Computed values

Ni3(O2)4 [No. 148]; DFT (r2SCAN); calculated band gap Eg: 0.00 eV
BaPbS2 [I41/amd]; G0W0 with spin-orbit coupling; calculated band gap Eg: 2.03 eV
CsTeO3F [No. 14]; r2SCAN+rVV10; calculated band gap Eg: 3.33 eV
Ba2Mg2As2S [No. 166]; G0W0 with spin-orbit coupling; calculated band gap Eg: 2.18 eV
Ni6V2O9 [P-1]; hybrid DFT (HSE06); calculated band gap Eg: 2.97 eV
RbTh2Sb3 [No. 164]; hybrid DFT (HSE06); calculated band gap Eg: 0.64 eV
BeAlAsTe [No. 160]; HSE06+D3; calculated band gap Eg: 2.23 eV
monazite-type BiPO4; DFT (r2SCAN); calculated band gap Eg: 4.44 eV; vs measured: band gap 3.87 eV (powder, diffuse reflectance)
CaN2 [No. 139]; hybrid DFT (HSE06); calculated band gap Eg: 0.84 eV
CdIn2GeN4 [Pmn21]; hybrid DFT (HSE06); calculated band gap Eg: 1.40 eV
Ni5Ga2Al [No. 65]; DFT (r2SCAN); calculated band gap Eg: 0.00 eV
Ge [Cmcm]; hybrid DFT (HSE06); calculated band gap Eg: 0.69 eV
OsSi2P4 [No. 1]; DFT (r2SCAN); calculated band gap Eg: 1.05 eV
In8Ge6BPO28 [No. 8]; hybrid DFT (HSE06); calculated band gap Eg: 3.62 eV
vacancy-ordered double perovskite Rb2ZrCl6 [Fm-3m]; evGW0; calculated band gap Eg: 6.88 eV
Ba3In2O6 [No. 139]; hybrid DFT (HSE06); calculated band gap Eg: 2.10 eV; vs measured: band gap 2.8 eV (tetragonal, powder)
KCu2NbS4 [No. 40]; hybrid DFT (HSE06); calculated band gap Eg: 2.81 eV
LaRh2As [Pnma]; hybrid DFT (HSE06); calculated band gap Eg: 0.00 eV
PbO [Ibam]; hybrid DFT (HSE06); calculated band gap Eg: 2.85 eV; vs measured: PbO (tetragonal, P4/nmm): band gap 1.9 eV (indirect)
HgCd2O2(OH)Cl [No. 12]; hybrid DFT (HSE06); calculated band gap Eg: 2.36 eV
wolframite-type GaTaO4; an optimally tuned hybrid with spin-orbit coupling; calculated band gap Eg: 5.74 eV; vs measured: band gap 4.61 eV (powder, diffuse reflectance)
HoZnPO [No. 166]; an optimally tuned hybrid (remark: 4f levels left out); calculated band gap Eg: 2.05 eV
Ca3TiO5 [No. 123]; hybrid DFT (HSE06); calculated band gap Eg: 3.78 eV
Hf2N2Po [P-4m2]; hybrid DFT (HSE06); calculated band gap Eg: 0.48 eV
σ-W2Re3; DFT (r2SCAN); calculated band gap Eg: 0.00 eV
HfAl12 [No. 176]; DFT (r2SCAN); calculated band gap Eg: 0.00 eV
Mg2BeAsBrCl2 [P-3m1]; G0W0 with spin-orbit coupling; calculated band gap Eg: 2.79 eV
V4Os [No. 166]; DFT (r2SCAN); calculated band gap Eg: 0.00 eV
Ni8Zn3Ga3Sn10 [No. 160]; OFR2; calculated band gap Eg: 0.00 eV
MgAl2Si2O8 [No. 64]; DD-RSH-CAM; calculated band gap Eg: 8.84 eV
Al2Te2Se [No. 6]; hybrid DFT (HSE06); calculated band gap Eg: 1.31 eV
C16H19 [P-1]; hybrid DFT (HSE06); calculated band gap Eg: 3.27 eV